Calculated properties

Ba<sub>2</sub>Cu<sub>2</sub>In (Cmmm, #65)
functional: r2SCAN meta-GGA
modulus of rigidity (G): 16.0 GPa
Young's modulus: 40.5 GPa
Poisson's coefficient ν: 0.26
D<sub>calc</sub>: 5.76 g cm⁻³
bulk modulus (K): 27.1 GPa
universal anisotropic index: 1.5

CaGeZn<sub>11</sub> (C2/m, #12)
functional: r2SCAN meta-GGA
modulus of rigidity (G): 41.9 GPa
Young's modulus: 106 GPa
Poisson's coefficient ν: 0.27
D<sub>calc</sub>: 6.73 g cm⁻³
bulk modulus (K): 74.5 GPa
universal anisotropic index: 0.24

C<sub>3</sub>Hf<sub>2</sub>W<sub>2</sub> (C2/m, #12)
functional: r2SCAN meta-GGA
modulus of rigidity (G): 113 GPa
Young's modulus: 290 GPa
Poisson's coefficient ν: 0.29
D<sub>calc</sub>: 14.1 g cm⁻³
bulk modulus (K): 201 GPa
universal anisotropic index: 2.4

O<sub>4</sub>RbRe (I4<sub>1</sub>/a, #88)
functional: r2SCAN meta-GGA
modulus of rigidity (G): 10.6 GPa
Young's modulus: 27.6 GPa
Poisson's coefficient ν: 0.30
D<sub>calc</sub>: 4.95 g cm⁻³
bulk modulus (K): 22.4 GPa
universal anisotropic index: 0.58
expt.: density 4.99 g/cm³ (H0_4), bulk modulus 19.5 GPa (synchrotron powder XRD in a diamond-anvil cell)

S2Cl2 (Fdd2)
functional: r2SCAN+rVV10
modulus of rigidity (G): 5.4 GPa
Young's modulus: 13.7 GPa
Poisson's coefficient ν: 0.27
D<sub>calc</sub>: 2.12 g cm⁻³
bulk modulus (K): 9.9 GPa
universal anisotropic index: 0.82

Ba<sub>3</sub>Pt<sub>2</sub>Sn<sub>4</sub> (C2/m, #12)
functional: r2SCAN meta-GGA
modulus of rigidity (G): 16.7 GPa
Young's modulus: 45.0 GPa
Poisson's coefficient ν: 0.35
D<sub>calc</sub>: 7.62 g cm⁻³
bulk modulus (K): 47.4 GPa
universal anisotropic index: 1.7

Ca<sub>2</sub>CuNiSn<sub>4</sub> (Amm2, #38)
functional: r2SCAN meta-GGA
modulus of rigidity (G): 25.8 GPa
Young's modulus: 68.1 GPa
Poisson's coefficient ν: 0.32
D<sub>calc</sub>: 6.01 g cm⁻³
bulk modulus (K): 61.0 GPa
universal anisotropic index: 1.1

C1b MnPtSn
functional: r2SCAN meta-GGA
modulus of rigidity (G): 30.6 GPa
Young's modulus: 84.3 GPa
Poisson's coefficient ν: 0.38
D<sub>calc</sub>: 10.2 g cm⁻³
bulk modulus (K): 115 GPa
universal anisotropic index: 0.07

DyPdTl (P-62m, #189)
functional: r2SCAN meta-GGA
modulus of rigidity (G): 29.4 GPa
Young's modulus: 79.8 GPa
Poisson's coefficient ν: 0.36
D<sub>calc</sub>: 11.9 g cm⁻³
bulk modulus (K): 92.7 GPa
universal anisotropic index: 0.22

Pt<sub>6</sub>SbSiSr<sub>2</sub> (C2/m, #12)
functional: r2SCAN meta-GGA
modulus of rigidity (G): 37.9 GPa
Young's modulus: 102 GPa
Poisson's coefficient ν: 0.34
D<sub>calc</sub>: 11.5 g cm⁻³
bulk modulus (K): 103 GPa
universal anisotropic index: 0.65

O<sub>8</sub>P<sub>2</sub>Rb<sub>2</sub>U (P-3, #147)
functional: r2SCAN+U
modulus of rigidity (G): 15.1 GPa
Young's modulus: 39.3 GPa
Poisson's coefficient ν: 0.30
D<sub>calc</sub>: 4.14 g cm⁻³
bulk modulus (K): 28.0 GPa
universal anisotropic index: 0.95

ZrPd7Sb2 (I4/mmm)
functional: r2SCAN meta-GGA
modulus of rigidity (G): 46.1 GPa
Young's modulus: 125 GPa
Poisson's coefficient ν: 0.36
D<sub>calc</sub>: 9.97 g cm⁻³
bulk modulus (K): 146 GPa
universal anisotropic index: 1.1